Simulation summary

Rb₂ScSbTe₄ (P2/m, No. 10) by DFT (r2SCAN) -> average bond length from Rb to its 6 closest atoms 3.654 angstrom
Ga6Al4As3NP6 (C2) by DFT-PBEsol (remark: doubtful) -> conduction-band effective mass 0.35 m_0
CsBeF₃ (P2₁2₁2₁, No. 19), (001) surface, 12.9 Å thick film by DFT (r2SCAN) -> ionization potential (IP) 7.57 eV
IrCo3Ni2 (P3m1) by hybrid DFT (HSE06) (remark: doubtful: the run may have ended in a false, metastable or unconverged electronic or spin state) -> net magnetic moment μ 1.39 μB/atom
Y₆PAs₅ (C2/m, No. 12), substitutional strontium on the yttrium site (Sr_Y) (site 1 of 2), substitution level 1/18 by DFT-PBEsol -> D(E) averaged from about 0.4 eV below to about 0.4 eV above E_F 0.185 states/eV per atom
CrIrAl₂ (Fm3̄m, No. 225) by hybrid DFT (HSE06) -> D(E) averaged from about 0.2 eV below to about 0.2 eV above E_F 0.243 states/eV per atom, near-E_F spin polarization 65.21 %, largest atomic spin magnetic moment 3.412 μ_B
Fe₃Al₂B₂ (Cmmm, No. 65), (100) surface, 7.2 Å thick film by DFT (r2SCAN) -> net magnetic moment μ 0.74 μB/atom
TaNb2WS8 (Imm2), neutral S vacancy (site 3 of 4), 24-atom cell by r2SCAN+D3(BJ)-ATM -> D(E) averaged from about 0.4 eV below to about 0.4 eV above E_F 0.391 states/eV per atom
1T-palladium diselenide, two-dimensional structure, 4-layer-thick film by LDA+SOC -> work function Φ 5.40 eV [expt.: PdSe2 (puckered pentagonal layered, Pbca): work function 4.88 eV (film, 20 layers, Kelvin probe force microscopy)]
ditantalum silicide (I4/mcm, No. 140), substitutional hafnium on the tantalum site (Hf_Ta), substitution level 1/16 by hybrid DFT (HSE06) -> substitutional energy -0.09 eV
Ru₄FeGa₅ (P4/mmm, No. 123), (101) surface, 11.7 Å thick film by DFT (r2SCAN) (remark: doubtful: it includes the strain energy of another functional's geometry) -> E_surf 2.26 J m-2
Sc₄ZrCu₅ (P4/mmm, No. 123), (101) surface, 12.6 Å thick film by DFT (r2SCAN) -> E_surf 1.76 J m-2